DFT results

crystal, space group, system, method, remark, result, expt.
cubic LiPdIn2, "Fm-3m, no. 225", -, PET-MAD-S 1.6 (machine-learned potential), -, shear modulus (Hill average) 30.12 GPa; Young's modulus (Hill average) 79.23 GPa; elastic constant C11 85.12 GPa; elastic constant C12 64.74 GPa; elastic constant C44 59.79 GPa; Poisson's ratio (Hill average) 0.315, -
orthorhombic calcium magnesium silicide, "Pnma, no. 62", -, PET-MAD-S 1.6 (machine-learned potential), -, volume 23 Å³/atom, "volume 22.93 Å³/atom (296 K, diffraction)"
orthorhombic In2Ga2N3As, "Pmm2, no. 25", "(100) biaxial strain, ε = +1.5%", GGA-PBEsol, -, "energy relative to the unstrained cell 4.247 meV/atom; mean in-plane stress, positive in tension 2.818 GPa", -
In3AlGa2Se6, -, "sheet, +4.8% biaxial strain in its plane", rVV10, doubtful, ionization energy 5.9 eV, -
rhombohedral Ru4Ge3Si, "R3, no. 146", -, WC, doubtful: the gap is so narrow that the bands may be crossed or inverted, theoretical band gap 0.1 eV, -
silicon-II, -, -, GGA-PBEsol, -, lattice constant a 4.773 Å; lattice constant c 2.650 Å; density 3.089 g/cm³; mean distance to the nearest neighbour 2.477 Å; shortest distance from Si to another atom 2.477 Å, Si (phase not stated): density 2.33 g/cm³ (77 K)
orthorhombic NbWMo6, "Pmmm, no. 47", +3.6% strain applied along the [100] axis, MACE-MPA-0 (machine-learned potential), -, "energy relative to the unstrained cell 26.41 meV/atom; uniaxial stress, positive in tension 14.18 GPa", -
orthorhombic PdPtNi2, "Cmmm, no. 65", -, MACE-MPA-0 (machine-learned potential), -, formation energy 0.0 eV/atom, -
NbWSe2Te2, P3m1, +1.5% biaxial strain in the (0001) plane, r²SCAN+rVV10, -, theoretical band gap 0.0 eV, -
tetragonal SnGeS4, "I-4, no. 82", "uniaxial [100] strain of +2.4%, laterally clamped", MACE-MPA-0 (machine-learned potential), -, "energy relative to the unstrained cell 1.425 meV/atom; uniaxial stress, positive in tension 0.670 GPa", -
zinc-blende InAs, F-43m, +1% biaxial strain in the (001) plane, PBE+D3, -, "energy relative to the unstrained cell 1.138 meV/atom; mean in-plane stress, positive in tension 0.639 GPa", -
trigonal Se, P3221, -, GGA-PBEsol, doubtful: it relaxed to a cell whose proportions differ from the given one's by over 8%, lowest optical phonon at the zone centre (negative if imaginary) 126.6 cm⁻¹, -